## BaCe₂Se₃ (P-3m1)
PBEsol+SOC results
magnetic moment per atom: 0.29 μB/atom

## Ni₃Sb (P6₃/mmc)
PBEsol+SOC results
electronic DOS in a window of about ±0.2 eV centered on the Fermi energy: 0.779 states/eV per atom

## Zr₂N₂O (I4/mmm)
vdW-DF3-opt1 results
mean atomic volume: 17.7 A^3/atom

## BaPdGa₃ (I4mm)
r2SCAN meta-GGA results
mean atomic volume: 21.9 A^3/atom

## YZrIn₂ (Fm-3m)
GGA-PBEsol results
mean atomic volume: 23.4 A^3/atom

## TiCu₂Ga (P4/mmm)
GGA-PBEsol results
electronic DOS in a window of about ±0.2 eV centered on the Fermi energy: 0.971 states/eV per atom
mean magnitude of the group velocity on the Fermi surface: 3.192 10⁵ m/s
Hill-averaged shear modulus GH: 49.63 GPa
modulus of elasticity (Hill average): 133.3 GPa
elastic stiffness c11: 173.5 GPa
elastic stiffness c12: 127.9 GPa

## Ba₂MgCdZn₂Se₆ (C2/m), under biaxial strain of +0.8% in the (010) plane
HSE06 hybrid DFT results
calculated energy band gap: 2.85 eV

## ZrPtZn (Cmcm)
r²SCAN+D3(BJ)+SOC results
enthalpy of formation: -0.91 eV per atom

## In5N2PSb2 (Imm2)
HSE06 hybrid DFT results
calculated energy band gap: 0.00 eV

## BeZn2CdSeTe3 (Pm), at 4 GPa
r2SCAN meta-GGA results
calculated energy band gap: 1.46 eV

## Pt₄Al₃Ga (Im-3m)
DFT-LDA results
remark: doubtful: it includes the strain energy of another functional's geometry
enthalpy of formation: -0.82 eV per atom

## CoPt₈ (I4/mmm)
r2SCAN meta-GGA results
K0: 259 GPa

## SrGa₄O₇ (C2/c), +1.5% uniaxial strain parallel to [010]
r2SCAN meta-GGA results
softest optical mode frequency at q = 0 (negative if unstable): 74.98 1/cm
relative permittivity εr (electronic contribution, averaged over directions): 3.110
polarization-averaged long-wavelength refractive index: 1.764

## Na₂MgSnSe₄ (I-4), at 1 gigapascals
BEEF-vdW results
remark: without LO-TO splitting
highest phonon wavenumber at q = 0 (without LO–TO splitting): 295 1/cm

## VAu₂ (Immm)
PET-OMat-S (machine-learned potential) results
remark: not the ground state; doubtful: it relaxed to a cell whose proportions differ from the given one's by over 8%
Hill-averaged shear modulus GH: 38.50 GPa
modulus of elasticity (Hill average): 104.9 GPa
isotropic Poisson ratio (VRH): 0.362
polycrystalline longitudinal elastic wave velocity vl: 3.478 km s⁻¹
transverse sound velocity vt of the polycrystalline aggregate: 1.619 km s⁻¹
ΘD (elastic): 212.1 K

## antimony phosphate (Cmcm)
DFT-LDA results
remark: without LO-TO splitting
highest phonon wavenumber at q = 0 (without LO–TO splitting): 1051 1/cm
measured: SbPO4 (monoclinic layered, P21/m): highest zone-centre phonon = 1053 cm⁻¹ (powder, 300 K, Raman scattering)

## Al5P2As2Bi (R3m), -1.5% biaxial strain in the (0001) plane, other dimensions held
PET-OMAD-S (machine-learned potential) results
remark: without LO-TO splitting
highest phonon wavenumber at q = 0 (without LO–TO splitting): 445 1/cm

## TaVMn (Imma)
GGA-PBEsol results
K0: 247 GPa

## Ca₄Bi₆O₁₃ (Amm2), at 5 gigapascals
MACE-MPA-0+D3(BJ) (machine-learned potential) results
mean atomic volume: 15.1 A^3/atom

## VFeCoGa (F-43m), +1.6% biaxial strain in the (001) plane
GGA-PBEsol results
remark: without LO-TO splitting
highest phonon wavenumber at q = 0 (without LO–TO splitting): 259 1/cm

## Rb₂SeF₆ (Fm-3m)
r²SCAN+D3(BJ) results
remark: doubtful: it includes the strain energy of another functional's geometry
enthalpy of formation: -2.39 eV per atom

## Sr2Ag2PAs (P-6m2)
r²SCAN0 results
calculated energy band gap: 1.57 eV

## Hg₂Zn₅S₄Se₃ (R3m)
DFT-LDA results
remark: doubtful: it includes the strain energy of another functional's geometry
enthalpy of formation: -0.61 eV per atom

## ZnHg₃Se₄ (Amm2)
PET-MAD-S 1.6 (machine-learned potential) results
mean atomic volume: 29.4 A^3/atom

## Sr₂IrCuN₂ (Pmmm)
HSE06 hybrid DFT results
mean atomic volume: 18.1 A^3/atom

## AgAlSnTe₄ (I-4)
MACE-MPA-0 (machine-learned potential) results
Hill-averaged shear modulus GH: 12.71 GPa
modulus of elasticity (Hill average): 32.58 GPa
elastic stiffness c11: 33.86 GPa
elastic stiffness c12: 17.39 GPa
elastic stiffness c13: 21.39 GPa
elastic stiffness c33: 37.66 GPa

## Ta3Tl (P4/mmm)
GGA-PBEsol results
softest optical mode frequency at q = 0 (negative if unstable): 107.5 1/cm

## Ga₅P₂As₃ (C2), with the lattice vectors of In₅P₂As₃
GFN1-xTB (tight binding) results
softest optical mode frequency at q = 0 (negative if unstable): 77.00 1/cm

## Cs₂AgRhH₆ (P-3m1)
GGA-PBEsol results
K0: 21 GPa

## GdAu₂Si₂ (I4/mmm)
r2SCAN meta-GGA results
calculated energy band gap: 0.00 eV

## Ti₂InN MAX phase
GGA-PBEsol results
enthalpy of formation: -1.22 eV per atom

## In₄PSb₃ (R3m)
r2SCAN meta-GGA results
mean atomic volume: 32.8 A^3/atom